Within B3LYP, CeCoIn5 [P4/mmm, #123] (remark: in its own antiferromagnetic order) is found to have a net magnetic moment μ of 0.00 μB per atom. Nb2AlC MAX phase [P63/mmc, #194] was studied in SCAN, where its a-axis length equals 3.101 Å and its lattice parameter c equals 13.890 Å. When it is measured, a = 3.103, c = 13.83 Å. Within BEEF-vdW, monoclinic GaTe [C2/m] is found to have a ΔHf of -0.38 eV per atom. When GaTe (C2/m) is measured, the formation enthalpy is -78 kJ/mol, or -0.40421 eV/atom (298 K, calorimetry). karrooite (MgTi2O5) [Cmcm, #63] was studied in optB86b-vdW, where its C33 equals 252 GPa, its C44 equals 77.5 GPa and its C66 equals 51.2 GPa. Within PBE0, RbClO3 [R3m, #160] is found to have a highest Γ phonon frequency (with NAC) of 1073 cm^-1. alpha-Nb2C [Pnma, #62] was studied in DFT-r2SCAN, where its a-axis length equals 10.973 Å, its lattice parameter b equals 3.093 Å and its lattice parameter c equals 4.976 Å. Within OFR2, PdSn2 [I41/acd] is found to have a V/N of 21.5 Å³ per atom. In the lab, PdSn2 (I41/acd) shows a volume of 21.37 Å³/atom (diffraction). Within BEEF-vdW, HoMnO3 [P63cm, #185] is found to have a V/N of 12.7 Å³ per atom. Measurements on it find a volume of 12.43 Å³/atom (diffraction). tetragonal CsAuCl3 perovskite [I4/mmm] was studied in BEEF-vdW, where its calculated direct gap Eg^dir equals 0.93 eV. Cs2MgSn3Se8 [P212121, #19] was studied in BEEF-vdW, where its V/N equals 37.7 Å³ per atom. In the lab, it shows a volume of 33.29 Å³/atom (293 K, diffraction). Within revTPSS, rock-salt PrAs (remark: 4f levels left out) is found to have a calculated E_gap of 0.00 eV. Within r2SCAN+D3, delta-Y2S3 [P21/m] is found to have a V/N of 23.6 Å³ per atom. When it is measured, the volume is 23.57 Å³/atom (293 K, diffraction). Ag2WO4 [Pnn2, #34] was studied in HSE06, corrected for spin-orbit coupling, where its calculated E_gap equals 3.32 eV. In experiments on Ag2WO4 (Pnn2), the optical gap is 3.22 eV (at an unstated temperature, on a commercial sample). orthorhombic CuGeO3 [Pmma] was studied in DFT-HSE06 (remark: in its own antiferromagnetic order), where its net magnetic moment μ equals 0.00 μB per atom. Within DFT-PBE, alpha-KNO3 [Pnma, #62] (remark: of the electrons alone, at long wavelengths) is found to have an index of refraction of 1.43 and a Δn of 0.166. In experiments on it, the refractive index is 1.335 (at 589 nm, lower of two listed indices) and the size of the birefringence is 0.17 (orthorhombic nitre, at 589 nm). Within MS2, Na2SiO3 [Cmc21, #36] is found to have a calculated direct gap Eg^dir of 4.62 eV. Within DFT-PBE, HgSb4S8 [C2/c] is found to have a V/N of 25.8 Å³ per atom. Experiment gives it a volume of 24.64 Å³/atom (diffraction). BaDy2CuO5 [Pnma] was studied in revPBE, where its ΔHf equals -2.53 eV per atom. Within HISS, Pb4V2O4(Se2O5)(SeO3)4 [Fdd2, #43] (on the r2SCAN structure) is found to have a calculated E_gap of 4.10 eV. ferroelectric Sn2P2S6 was studied in r2SCAN+rVV10, where its a-axis length equals 6.541 Å, its lattice parameter b equals 7.460 Å, its lattice parameter c equals 11.526 Å and its β equals 123.87 deg. In the lab, it shows a = 6.523 Å (293 K, X-ray powder diffraction, on the paper's own axes). Within PBE0, CaTi2O4-type MgCr2O4 is found to have a spin moment per Cr atom of 2.40 μB. As measured, MgCr2O4 (I41/amd) has an ordered moment of 1.63 μB (for Cr, neutron powder diffraction). Within HSE06+D3, spinel Co3O4 (remark: D3 may have made this false) is found to have a C33 of 332 GPa, a C44 of 122 GPa and a C66 of 122 GPa. Within DFT-HSE06, rock-salt AgBr (remark: without LO-TO splitting) is found to have a highest-frequency Γ mode without LO–TO splitting of 67 cm^-1. When it is measured, the highest zone-centre phonon is 79 cm⁻¹ (290 K, far-infrared reflection). periclase (MgO) was studied in RPBE (remark: of the electrons alone, at long wavelengths), where its index of refraction equals 1.80 and its Δn equals 0.000. In experiments on it, the refractive index is 1.7 (approximate). Within optB86b-vdW, BaHgSe2 [Pmc21, #26] is found to have a V/N of 31.0 Å³ per atom. In experiments on it, the volume is 30.76 Å³/atom (153 K, diffraction). zircon-type YCrO4 was studied in revPBE+D3 (remark: D3 may have made this false), where its spin moment per Cr atom equals 0.76 μB. Within revPBE+D3, Reuss's bound, as under hydrostatic pressure, InVO4-III is found to have a compression modulus of 71 GPa. Experimentally, it has a bulk modulus of 69 GPa (CrVO4-type). Within DFT-HSE06, orthoferrite TbFeO3 (remark: 4f levels left out) is found to have a calculated direct gap Eg^dir of 3.63 eV. Ti5Si3 [P63/mcm, #193] was studied in DFT-r2SCAN, where its compression modulus equals 147 GPa. In the lab, Ti5Si3 (P63/mcm) shows a bulk modulus of 140 GPa (single crystal, Hill average of elastic constants measured by resonance). Within revPBE, L12 Zr3Al is found to have a V/N of 21.4 Å³ per atom. When Zr3Al (Pm-3m) is measured, the volume is 21.18 Å³/atom (diffraction). Within B3LYP, GdC2 [I4/mmm, #139] is found to have a spin moment per Gd atom of 6.96 μB. Within HSEsol, olivine-type Mg2GeSe4 is found to have an a-axis length of 13.386 Å, a lattice parameter b of 7.790 Å and a lattice parameter c of 6.284 Å.